compound  symmetry  experimental value  theory  result
Al2NiGeO6  R3  -  HSE06  computed lowest direct bandgap 5.50 eV
BiAsO3  P21/m  -  HSE06  computed lowest direct bandgap 3.77 eV; computed band gap including spin-orbit coupling 2.30 eV; computed minimum vertical band gap in the presence of SOC 3.43 eV
12H-Ru2Cr2Ba6Na2O17  -  -  HSE06  computed lowest direct bandgap 2.32 eV
ZrHSeBr  R3m  -  HSE06  computed lowest direct bandgap 2.72 eV; computed band gap including spin-orbit coupling 2.34 eV; computed minimum vertical band gap in the presence of SOC 2.59 eV
cattiite (Mg3(PO4)2·22H2O)  -  -  r2SCAN+rVV10  computed lowest direct bandgap 5.51 eV
In2AgSbTe2  Cmc21  -  HSE06  computed lowest direct bandgap 0.56 eV; computed band gap including spin-orbit coupling 0.35 eV; computed minimum vertical band gap in the presence of SOC 0.38 eV
Cu2SrSiS4  I222  Cu2SrSiS4 (P31): smallest direct gap 3.4 eV (powder, diffuse reflectance); Cu2SrSiS4 (trigonal): band gap 3.4 eV  HSE06  computed lowest direct bandgap 1.90 eV; computed band gap including spin-orbit coupling 1.89 eV
MnCd2S3  Cm  -  HSE06  computed lowest direct bandgap 2.59 eV
Cd2HgO3  R-3m  -  HSE06  computed lowest direct bandgap 1.49 eV; computed band gap including spin-orbit coupling 1.34 eV; computed minimum vertical band gap in the presence of SOC 1.51 eV
AlCdSbPo  R3m  -  HSE06  computed lowest direct bandgap 0.89 eV; computed band gap including spin-orbit coupling 0.14 eV; computed minimum vertical band gap in the presence of SOC 0.14 eV
C4H8F4O2Te  C2/c  -  HSE06  computed lowest direct bandgap 5.30 eV; computed band gap including spin-orbit coupling 5.16 eV; computed minimum vertical band gap in the presence of SOC 5.19 eV
Bi2ZnTiO6  I4mm  -  HSE06  computed lowest direct bandgap 3.82 eV; computed band gap including spin-orbit coupling 2.41 eV; computed minimum vertical band gap in the presence of SOC 3.45 eV